[PET-OMAD-S (machine-learned potential)] Au1 Ir2 Mg6 (P-3m1): elastic stiffness c44 = 18.33 GPa, ν_VRH = 0.347, longitudinal wave speed cL in a polycrystal = 3.846 km s⁻¹, aggregate shear-wave velocity VS = 1.860 km s⁻¹, θD^el = 242.8 K
[PET-OMat-S (machine-learned potential)] Ni1 Ti4 Zn1 (P4/mmm): bulk modulus B0 = 117 GPa
[r2SCAN] Ag2 Ga1 Sn1 Sr1 (Imm2): lattice parameter a = 4.411 angstrom, unit-cell edge length b = 4.587 angstrom, length of lattice vector c = 11.62 angstrom, calculated density = 6.943 g/cm3, mean distance to the closest neighbouring atom = 2.797 angstrom
[PET-MAD-S 1.6 (machine-learned potential)] Ga4 Ge1 Sb2 Te1 (I-42m): E_f = -0.24 eV per atom
[r2SCAN+D3(BJ)] MgNbI4 (R-3m) (remark: without LO-TO splitting): top zone-centre optical mode = 310 1/cm
[r2SCAN] Se7 Si2 Y2 (C2/m): lowest optical-branch frequency at the BZ center (negative for an imaginary mode) = -125.1 1/cm, average ε∞ = 6.915, static refractive index n(0) averaged over directions = 2.630
[r2SCAN+rVV10] Au1 Ge1 Mn2 (P4/mmm): computed electronic band gap = 0.00 eV
[B1WC] Cd1 Mg1 O3 Zn1 (P3m1): computed Eg (direct) = 1.821 eV
[HISS] B-tantala, at 9 GPa: computed electronic band gap = 5.71 eV; vs lab value: Ta2O5 (Amm2) at ambient pressure: band gap 4.0 eV (powder, diffuse reflectance)
[LAK] Na1 O2 Rb5 Te1 (P4/mmm) (remark: doubtful: it includes the strain energy of another functional's geometry): E_f = -1.17 eV per atom
[vdW-DF3-opt2] beta-krypton difluoride (P42/mnm) (remark: without LO-TO splitting): top zone-centre optical mode = 512 1/cm
[r2SCAN] LiYS2 (I41/amd), +1.6% biaxial strain in the (001) plane, other dimensions held (remark: without LO-TO splitting): top zone-centre optical mode = 269 1/cm
[r2SCAN] Co1 Hf1 Mo1 Zr1 (P4mm): calculated density = 10.20 g/cm3, mean distance to the closest neighbouring atom = 2.807 angstrom, lattice parameter a = 3.259 angstrom, length of lattice vector c = 6.508 angstrom, mean Co-site bond distance (CN = 8) = 2.801 angstrom
[rSCAN] YHf2 (R-3m): E_f = 0.14 eV per atom
[PBEsol] NbIrNiZn (I-4m2): E_f = -0.38 eV per atom
[SOGGA] Ca2Se3 (I41md) (remark: without LO-TO splitting): top zone-centre optical mode = 234 1/cm